First-principles data

Sc₂VAlO₆ in R3, rhombohedral
functional: LDA+U
theoretical band gap: 2.15 eV

Cu₂HgGeSe₃Te in Ama2, orthorhombic
functional: HSE06
theoretical band gap: 0.28 eV

LaLi₃Al₂ in P6/mmm, hexagonal
functional: PBEsol+SOC
theoretical band gap: 0.00 eV

CoPtNi2Si4 in I4mm, +1.2% biaxial strain in the (001) plane
functional: HSE06
theoretical band gap: 0.00 eV

VMo3S7Te in P3m1, on the lattice of TaMo3S7Te
functional: rev-vdW-DF2
theoretical band gap: 0.00 eV

GeH₃BCl₅NSi in P2₁/m, monoclinic, under an applied pressure of 1 GPa
functional: HSE06+D3
theoretical band gap: 6.21 eV

D019 Ti3Sn in P63/mmc, -0.75% uniaxial strain along [0001]
functional: PBEsol+DMFT
theoretical band gap: 0.00 eV

NiZn₂Cu₅ in Pmmm, orthorhombic
functional: PBEsol
theoretical band gap: 0.00 eV

C₅H₈NO₃PS in P2₁/c, monoclinic
functional: DD-r2SCANH
theoretical band gap: 5.40 eV

Co in P4132
functional: HISS
theoretical band gap: 0.00 eV
measured: Co (P63/mmc): band gap 0 eV (a metal, no gap)

Cs₄Ag₂AsBi in Amm2, orthorhombic
functional: HSE06
theoretical band gap: 1.40 eV

antimony tritelluride in P-3m1, trigonal, +2% axial strain in the [1-100] direction
functional: HSE06+D3
theoretical band gap: 0.54 eV
measured: unstrained Sb2Te3 (R-3m): band gap 0.28 eV

CrCo₂Te₄ in C2/m, monoclinic, constrained to the CrRh₂Te₄ lattice
functional: HSE06
theoretical band gap: 0.00 eV

InGaSe3 in P63/mmc
functional: HSE03
theoretical band gap: 0.00 eV

Cs2NaCrF6 in Fm-3m
functional: GW (G0W0@r2SCAN)
theoretical band gap: 7.05 eV

AgNi3Cu2 in P-3m1
functional: r2SCAN
theoretical band gap: 0.00 eV